Computed values

With DFT-LDA, we obtain for MoReTe4 [P-6m2, No. 187] a N(E) within ~0.2 eV of EF of 0.623 states/eV per atom, a near-EF spin polarization of 15.05 % and a highest spin magnetic moment among all atomic sites of 0.364 Bohr magnetons. With DFT (PBE), we obtain for HfZrO4 [I-4m2] a computed band-gap energy of 4.04 eV. Calculations on AlB2-type B2V [P6/mmm, No. 191] with DFT (PBE) yield a N(E) within ~0.2 eV of EF of 0.412 states/eV per atom and a mean Fermi speed of 4.815 10⁵ m/s. Calculations on CuPt-ordered InGaP2 [R3m] (+1.5% biaxial strain in the (0001) plane) with DFT (PBE) yield a directional harmonic mean hole mass ⟨1/mh*⟩⁻¹ of 0.158 m_e, an energy relative to the unstrained structure of 4.411 meV atom⁻¹ and a direction-averaged in-plane stress σip (positive for tension) of 2.028 GPa. With r2SCAN meta-GGA, we obtain for hexagonal Si2W [P6222, No. 180] a mean atomic volume of 13.4 Å3/atom. In the lab, Si2W (I4/mmm) shows a volume of 13.48 Å³/atom (diffraction). With PBE+U, we obtain for CsF12Gd3K2 [Cm, No. 8] an E_f of -3.91 eV/atom. Calculations on ordered KCl0.75Br0.25 [R-3m, No. 166] (biaxially strained by +3% in the (0001) plane, cell otherwise fixed) with RPBE+D3 yield a directional harmonic mean hole mass ⟨1/mh*⟩⁻¹ of 2.598 m_e. With DFT (PBEsol), we obtain for CdCu5 [P6/mmm] a N(E) within ~0.2 eV of EF of 0.340 states/eV per atom, a Hill-averaged shear modulus GH of 47.09 GPa, a polycrystalline Young's modulus (Hill) of 125.7 GPa, an elastic stiffness c11 of 185.6 GPa, an elastic stiffness c12 of 101.3 GPa and an elastic stiffness c13 of 85.46 GPa. Calculations on N3Sc2Y [P-3m1, No. 164] with PW91 (remark: doubtful) yield an elastic stiffness c44 of 133.5 GPa, a Poisson's ratio (Voigt–Reuss–Hill average) of 0.199, a longitudinal wave speed cL in a polycrystal of 8.623 km/s, a transverse wave speed cT in a polycrystalline solid of 5.287 km/s and a Debye temperature (elastic) of 747.0 K. Calculations on Pb2Pt [I4/mcm, No. 140] with r2SCAN meta-GGA yield a N(E) within ~0.2 eV of EF of 0.485 states/eV per atom. With DFT (PBEsol), we obtain for AuGd2Sn4 [P-4m2, No. 115] a D_calc of 9.177 g/cm³, an average nearest-neighbor distance of 2.946 Å, a unit-cell edge length a of 4.456 Å, a unit-cell parameter c of 8.987 Å and a Sn-site bond distance averaged over the first neighbor shell of 3.284 Å. With HSE03, we obtain for As5GaIn5P [P3m1, No. 156] (+1.5% isotropic strain within the (0001) plane) a computed band-gap energy of 0.28 eV. Calculations on L12 Ag3Au [Pm-3m, No. 221] with DFT (PBE) yield a lowest optical phonon frequency at Γ (imaginary shown as negative) of 92.77 cm⁻¹. Calculations on a freestanding sheet of ordered SnS1.5Se0.5 (+6% uniaxial strain along the shortest lattice vector, other dimensions fixed) with r2SCAN meta-GGA yield a valence band maximum below the vacuum level of 6.95 eV. With DFT (PBEsol), we obtain for In2N4TiZn [P-6m2, No. 187] a D_calc of 6.299 g/cm³, an average nearest-neighbor distance of 2.050 Å, a unit-cell edge length a of 3.466 Å, a unit-cell parameter c of 10.11 Å and an average Zn-site bond length (3 nearest neighbors) of 2.001 Å. With DFT (PBEsol), we obtain for ordered Hf0.5Zr0.5 [P-6m2, No. 187] (pressure: 4.5 GPa) a mean atomic volume of 21.2 Å3/atom.